DFT results

Hf₂ZrS₅Se [P3m1]; MACE-MPA-0+D3(BJ) (machine-learned potential); volume per atom: 22.2 Å³/atom
BiTe [P3̄m1]; GFN1-xTB (tight binding); volume per atom: 30.9 Å³/atom; vs measured: volume = 33.94 Å³/atom (diffraction)
ordered Cd₀.₈₇₅Zn₀.₁₂₅S [P3m1]; DFT (LDA); volume per atom: 23.7 Å³/atom
alpha-cristobalite SiO2 [P41212]; DFT-PBEsol (remark: doubtful); volume per atom: 14.7 Å³/atom; vs measured: volume = 14.35 Å³/atom (diffraction)
CuTe [Fm3̄m]; rev-vdW-DF2; volume per atom: 20.4 Å³/atom; vs measured: CuTe (Pmmn): volume = 21.37 Å³/atom (diffraction)
Ge₃Bi₂Te₆ [R3m]; rev-vdW-DF2; volume per atom: 30.7 Å³/atom; vs measured: volume = 28.37 Å³/atom (diffraction)
SrAg₄AsSb [R3m]; DFT-PBEsol; volume per atom: 21.3 Å³/atom
Pd5B [I4/mmm], +1.2% uniaxial strain along [110]; PET-OMAD-S (machine-learned potential); volume per atom: 13.7 Å³/atom
Li₄SrTe₂Br₂ [P4/mmm]; PBE+D3(BJ); volume per atom: 28.1 Å³/atom
Zr₃Ga₂ [P4/mbm], -1.5% (001) biaxial strain; PET-OMAD-S (machine-learned potential); volume per atom: 19.2 Å³/atom; vs measured: unstrained Zr3Ga2 (P4/mbm): volume = 19.94 Å³/atom (diffraction)
NbZr₂GeO₈ [P4̄m2]; MACE-MPA-0 (machine-learned potential); volume per atom: 11.3 Å³/atom
B2 CoAl [Pm-3m], -0.5% biaxial strain in the (001) plane; CHGNet 0.3.0 (machine-learned potential); volume per atom: 11.6 Å³/atom
MgAl₂SiO₆ [P6̄m2]; MACE-MPA-0+D3(BJ) (machine-learned potential); volume per atom: 9.7 Å³/atom
Sr₂RuFeO₆ [P4/mmm], +1.5% uniaxial deformation along [110]; DFT-PBEsol; volume per atom: 11.6 Å³/atom
greenockite (CdS), +2.4% uniaxial deformation along [0001]; PET-OMAD-S (machine-learned potential); volume per atom: 25.0 Å³/atom; vs measured: unstrained CdS (P63mc): volume = 25.12 Å³/atom (diffraction)
MoN [F-43m]; PBE+rVV10L; volume per atom: 12.5 Å³/atom; vs measured: MoN (P63mc): volume = 10.01 Å³/atom (diffraction)
LaYTe6 [Amm2], -1% biaxial strain in the (001) plane; DFT (LDA); volume per atom: 29.6 Å³/atom
Al2Si2O7 [Fd-3m], at 6 GPa; DFT-PBEsol; volume per atom: 8.2 Å³/atom
InAgTe2 [P-421m], +1.5% biaxial strain in the (100) plane; MACE-MPA-0 (machine-learned potential); volume per atom: 30.0 Å³/atom; vs measured: unstrained InAgTe2 (I-42d): volume = 33.02 Å³/atom (diffraction)
GaZnInO4 [R3m]; DFT-PBEsol; volume per atom: 11.6 Å³/atom
ordered PtGe₀.₂₅Si₀.₇₅ [Pmn2₁], +1.2% (010) biaxial strain; DFT-PBEsol; volume per atom: 15.4 Å³/atom
dhcp Al [P63/mmc]; DFT-PBE; volume per atom: 16.5 Å³/atom; vs measured: Al (Fm-3m): volume = 16.60 Å³/atom (diffraction)
In₂AsN [P4̄m2], -2% (001) biaxial strain; PET-MAD-S 1.6 (machine-learned potential); volume per atom: 21.0 Å³/atom
ordered Hf₀.₅Ti₀.₅NbC₂ [C2/m]; DFT-PBEsol; volume per atom: 11.0 Å³/atom